r2SCAN meta-GGA predicts that Cu6ZnBi (Pmm2) has a heat of formation of 0.11 eV atom⁻¹.
PBE+U gives orthorhombic V2MgCa2O7 (Cmc2_1) a heat of formation of -2.87 eV atom⁻¹.
WC predicts that orthorhombic InAgCs4H8 (Cmmm) has a heat of formation of -0.10 eV atom⁻¹.
PBE+D3(BJ) gives tetragonal Al2CuAgSe4 (I-4) (remark: doubtful: it includes the strain energy of another functional's geometry) a heat of formation of -0.55 eV atom⁻¹.
LAK predicts that BaSrSn2Se6 (Imm2) (remark: doubtful: it includes the strain energy of another functional's geometry) has a heat of formation of -0.98 eV atom⁻¹.
revPBE gives rhombohedral Al2BiTiO6 (R3) (remark: doubtful: it includes the strain energy of another functional's geometry) a heat of formation of -2.15 eV atom⁻¹.
MACE-MPA-0 (machine-learned potential) predicts that WReS6 (P4/m) has a heat of formation of -0.05 eV atom⁻¹.
DFT-LDA gives hexagonal MoWS2Se2 (P-6m2) a heat of formation of -0.84 eV atom⁻¹.
MACE-MPA-0 (machine-learned potential) gives orthorhombic Pt3Ge3BC (Amm2) a heat of formation of 0.34 eV atom⁻¹.
DFT (PBE) gives filled skutterudite Ru4LaP12 a heat of formation of -0.71 eV atom⁻¹.
PET-OMAD-S+D3(BJ) (machine-learned potential) predicts that trigonal ordered GaTe0.5Se0.5 (P3m1) has a heat of formation of -0.36 eV atom⁻¹.
SCAN gives ZrO2 (Pca21) (remark: doubtful: it includes the strain energy of another functional's geometry) a heat of formation of -3.83 eV atom⁻¹. When ZrO2 (P21/c) is measured, the formation enthalpy is -1101 kJ/mol, or -3.802 eV per atom (at 298.15 K).
PET-OMAD-S (machine-learned potential) gives Li2CaI4 (P-42m) a heat of formation of -1.43 eV atom⁻¹.
DFT-LDA predicts that tetragonal Co3Ru3MoTi (P-4m2) (remark: doubtful: it includes the strain energy of another functional's geometry) has a heat of formation of -0.16 eV atom⁻¹.
DFT (PBEsol) predicts that tetragonal Cu2CaS2 (I4/mmm) has a heat of formation of -0.91 eV atom⁻¹.
DFT (PBE) predicts that monoclinic B3As2Sb (Cm) has a heat of formation of 0.16 eV atom⁻¹.
DFT (PBE) gives cubic lanthanum manganese oxide (LaMnO3) (Pm-3m) (remark: doubtful: it includes the strain energy of another functional's geometry) a heat of formation of -2.60 eV atom⁻¹. Experimentally, LaMnO3 (Pnma) has a formation enthalpy of -1425 kJ/mol, or -2.954 eV/atom (298.15 K, experimental standard enthalpy).
DFT (PBEsol) predicts that tetragonal TiPbO2S (P4/mmm) has a heat of formation of -1.78 eV atom⁻¹.
DFT (PBEsol) predicts that monoclinic AlInSe3 (Cm) has a heat of formation of -0.61 eV atom⁻¹.
DFT (PBE) predicts that cubic trimanganese silicide (Mn3Si) (Pm-3m) has a heat of formation of -0.21 eV atom⁻¹. Measurements on Mn3Si (Fm-3m) find a formation enthalpy of -137 kJ/mol (298 K).
DFT-LDA gives trigonal ordered HfS0.5Se1.5 (P-3m1) (P-3m1 order with 12% unlike pairs) (remark: doubtful: it includes the strain energy of another functional's geometry) a heat of formation of -1.49 eV atom⁻¹.
RPBE gives monoclinic AgP2TaSe6 (C2) (remark: doubtful: it includes the strain energy of another functional's geometry) a heat of formation of -0.11 eV atom⁻¹.
DFT-LDA predicts that Ge2CO6 (C222) (remark: doubtful: it includes the strain energy of another functional's geometry) has a heat of formation of -1.49 eV atom⁻¹.
DFT (PBEsol) gives cubic strontium hafnium oxide (Pm-3m) a heat of formation of -3.47 eV atom⁻¹. When SrHfO3 (monoclinic) is measured, the formation enthalpy is -1827 kJ/mol.
DFT (PBEsol) gives cubic MoHgCsS4 (F-43m) a heat of formation of -0.33 eV atom⁻¹.
DFT (PBEsol) gives GaAl3O6 (Cm) (remark: doubtful: it includes the strain energy of another functional's geometry) a heat of formation of -2.80 eV atom⁻¹.
PET-MAD-S 1.6 (machine-learned potential) gives Au3CuSn4 (P2/m) a heat of formation of -0.08 eV atom⁻¹.
SevenNet-l3i5 (machine-learned potential) gives ZrV3Si2Ge2 (Pm) a heat of formation of -0.39 eV atom⁻¹.
DFT (PBE) predicts that tetragonal PdIrGe (P4/nmm) has a heat of formation of -0.24 eV atom⁻¹.
DFT (PBEsol) predicts that rhombohedral InSc3BN5 (R3m) (remark: doubtful: it includes the strain energy of another functional's geometry) has a heat of formation of -1.13 eV atom⁻¹.
DFT (PBE) predicts that monoclinic AlGaYN3 (C2/m) (remark: doubtful: it includes the strain energy of another functional's geometry) has a heat of formation of -1.00 eV atom⁻¹.
DFT (PBEsol) predicts that Cs2NiAuF6 (Fm-3m) (remark: doubtful: it includes the strain energy of another functional's geometry) has a heat of formation of -2.10 eV atom⁻¹.